Computed values

- TiO (P-62m, #189), (0001) plane strained biaxially by +1.5%: r2SCAN+rVV10 calculated electronic band gap 0.00 eV
- In2AuPd11Sc2 (I4/mmm, #139): PET-OMat-S (machine-learned potential) polycrystalline shear modulus in the Voigt-Reuss-Hill approximation 50.64 GPa, E_Hill 135.5 GPa, C11 217.7 GPa, C12 78.69 GPa, C13 122.1 GPa, C33 171.6 GPa
- Cu7Ag (Fm-3m): HSE12 DOS within ~0.2 eV of EF 0.229 states/eV per atom
- InAl5P2As4 (P3m1), at 2 GPa: DD-RSH-CAM calculated electronic band gap 1.32 eV
- MoPt2Se4Te2 (Cm): HSE06 magnetic moment 0.17 μB/atom
- AlCo2Ta2As (I-42d, #122): vdW-DF2 mean atomic volume 16.6 Å^3/atom
- In5Ga2PSb6 (R3m), +2% biaxial strain in the (0001) plane: r2SCANh calculated electronic band gap 0.18 eV
- Cs4Se2TeS3 (Cc, #9), P1 chemical order, 38% hetero-pairs: r2SCAN (remark: doubtful: a label or description may not fit the structure that was computed) formation energy per atom -0.97 eV atom⁻¹
- Hf2ZrO (Cc): r2SCAN+D3(BJ) DOS within ~0.2 eV of EF 0.301 states/eV per atom
- GaCrCu2O4 (P-3m1, #164), 120° spin spiral: HSE06 calculated electronic band gap 2.85 eV; vs experimental value: CuGa0.5Cr0.5O2 (alloy, rhombohedral delafossite, R-3m): optical gap = 3.2 eV (film, 10 K, UV-Vis transmittance)
- W4SeTe7 (Pm, #6), uniaxial [100] strain of +2.4%, laterally clamped: HSE06@PBE calculated electronic band gap 1.06 eV
- C2H4N2Se2 (P21/c, #14), using the C2H4N2S2 cell parameters: HSE06+D3 me* 1.06 m_e
- RhTa (P4/mmm, #123): PET-OMat-S (machine-learned potential) bulk modulus 226 GPa
- CePt2Zn3 (P6/mmm): MS-B86bl (remark: doubtful: it includes the strain energy of another functional's geometry) formation energy per atom -0.68 eV atom⁻¹
- SnCd3Ag2 (C2/m, #12): r2SCAN DOS within ~0.2 eV of EF 0.307 states/eV per atom
- GaHgCsF6 (P312, #149), [11-20]–[1-100] shear strain: +4.5%: GLLB-SC calculated smallest valence-to-conduction band gap at the same k-point 6.207 eV
- TiCdRb2O4 (I-4, #82): LDA me* 0.61 m_e
- Al4CaBaSe4Te4 (C222, #21), +0.75% axial strain in the [010] direction: EV93 directional harmonic mean hole mass ⟨1/mh*⟩⁻¹ 0.688 m_e
- AlYO3 (R-3c, #167): HSE06 calculated electronic band gap 6.82 eV
- PbAl4Pt (P4/mmm, #123): BEEF-vdW DOS within ~0.2 eV of EF 0.340 states/eV per atom
- Al3AgNiPtZr3 (P-62c, #190): LDA DOS within ~0.4 eV of EF 0.600 states/eV per atom
- PdRb2SSe (Cm, #8): PBEsol energy per atom referenced to the Imm2 atomic arrangement -0.119 meV per atom
- Cu2InO4 (I41/a): TASK magnetic moment 0.14 μB/atom
- AlPtCoTi (Pmma, #51), +1.5% axial strain in the [010] direction: rSCAN calculated electronic band gap 0.00 eV